At the r2SCAN+rVV10 level, GaSe in C2/m, #12 shows a volume of 24.8 Å³ per atom. Measurements on GaSe (P63/mmc) find a volume of 24.24 Å³/atom (diffraction).

According to RPBE, SrCd in Pm-3m has a formation energy of -0.33 eV per atom.